| compound | symmetry | system | method | work function [eV] | expt. |
|---|---|---|---|---|---|
| orthorhombic NbHf4C3N2(010) | Imm2, No. 44 | 6.8 Å thick film | r2SCAN meta-GGA | 2.9 | - |
| Pd | Fm-3m | (111) surface, 17.9 Å film | GGA-PBE | 5.1 | work function = 5.67 eV ((111) face, from a review of measurements) |
| Ag2Ni3Sn2 | Cm | (010) surface, 6.0 Å film | r2SCAN meta-GGA | 4.4 | - |
| GeS2 | - | indium at the germanium position in a sheet, 8.33% In doping | DFT-LDA | 5.5 | - |
| cubic NbC(110) | F-43m, No. 216 | 6.8 Å thick film | GGA-PBEsol | 4.0 | NbC (Fm-3m): work function = 4.1 eV |
| tetragonal NiRhAs(100) | P4/nmm, No. 129 | 7.1 Å thick film | GGA-PBEsol | 4.9 | - |
| orthorhombic Zr3CN2(001) | Immm, No. 71 | 9.8 Å thick film | GGA-PBE | 2.6 | - |
| C11b MoSi2(001) | - | 11.7 Å thick film | GGA-PBEsol | 4.5 | MoSi2 (I4/mmm): work function = 4.73 eV |